First-principles data

WMo2STe5 [Cm] / r2SCAN+rVV10 / electron band mass 0.61 mₑ
TaWN2 [Cmc21] / DFT-HSE06 / formation energy from the elements -0.66 eV per atom
BaAuSi [P-6m2] / DFT-PBEsol / e-ph resistivity at 300 K (I ∥ ab) 31.51 μΩ·cm / e-ph resistivity at 300 K (I ∥ c) 314.7 μΩ·cm / total EPC strength λ 0.680 / mean free path le of conduction electrons at 300 K 3.931 nm
Pb5CdSe6 [C2/m] / DFT-r2SCAN / computed direct band gap 1.090 eV
GaAl3N4 [C2/m], -1.5% biaxial strain in the (001) plane / HSE06+BSE / index of refraction n at a wavelength of 589 nm accounting for electron-hole attraction 2.384
NaLuSb2O6 [R3] / DFT-r2SCAN (remark: without LO-TO splitting) / highest-frequency Γ mode without LO–TO splitting 689 1/cm
NiSnSb [Pmn21] / DFT (LDA) / average DOS within approximately ±0.2 eV of the Fermi level 0.341 states/eV per atom
TiTaCu4 [Immm] / HISS / average DOS within approximately ±0.4 eV of the Fermi level 0.295 states/eV per atom
MgAgAs-type ErPdSb / DFT-HSE06 (remark: doubtful) / computed band gap Eg 0.26 eV; vs experiment: band gap = 0.28 eV (polycrystal, Arrhenius slope of high-temperature resistivity)
CdZnSn [P63mc] / MS1 / average DOS within approximately ±0.2 eV of the Fermi level 0.367 states/eV per atom
LaPdGe [P63/mmc] / DFT-r2SCAN / computed band gap Eg 0.00 eV
In7Sn2 [P-31m], +0.8% biaxial strain in the (11-20) plane / DFT-PBEsol (remark: without LO-TO splitting) / highest-frequency Γ mode without LO–TO splitting 101 1/cm